Simulation summary

## Cd7MnSeTe7 in Pmm2
HSE06 results
mass density: 5.515 g/cm^3
mean nearest-neighbor separation: 2.784 Å
lattice parameter a: 4.594 Å
b lattice parameter: 9.184 Å
unit-cell edge length c: 12.94 Å
⟨d⟩ from the Mn site to its 4 NNs: 2.715 Å

## Li3AuI4 in Amm2
r2SCAN+SOC results
direction-averaged hole mass mh (harmonic mean): 0.740 m₀

## WSeTe in C2/m, ordered C2/m structure with 55% unlike-atom pairs
r2SCAN+D3(BJ) results
atomic volume: 23.2 Å³/atom

## Co3Pt2Fe3 in R-3m
r²SCAN results
E_f: -0.12 eV per atom

## ordered Cd0.75Hg0.25S0.5Te0.5 in Pmm2
PET-MAD-S 1.6 (machine-learned potential) results
atomic volume: 30.1 Å³/atom

## CaC2-II in C2/c
PBEsol results
compression modulus: 55 GPa
experimental value: CaC2 (CaC2-I, tetragonal, I4/mmm): bulk modulus 62 GPa (powder, in situ high-pressure XRD)

## ordered Mg0.5Cd0.25Zn0.25Te in I-42m
PET-OMat-S+D3(BJ) (machine-learned potential) results
E_f: -0.58 eV per atom

## Cs2SCl2Br4 in I4/mmm
WC results
electron effective mass m*: 0.59 m₀

## PtCsF6 in R-3m
r²SCAN results
density of states within about 0.2 eV of the Fermi energy: 1.666 states/eV per atom

## C6H8N2O2 in P21/c
HSE06+D3(BJ) results
electron effective mass m*: 2.55 m₀

## Nb2Co2SiGe in P-4m2, -2.4% uniaxial strain along [001]
r²SCAN results
direction-averaged hole mass mh (harmonic mean): 0.579 m₀
E_strain: 8.198 meV atom⁻¹
uniaxial normal stress (compression negative): -7.455 GPa

## AlPO4 in Cmcm
HSE06 results
remark: doubtful: it includes the strain energy of another functional's geometry
E_f: -2.75 eV per atom
experimental value: AlPO4 (hexagonal, P3121): formation enthalpy -1734 kJ/mol (298.15 K)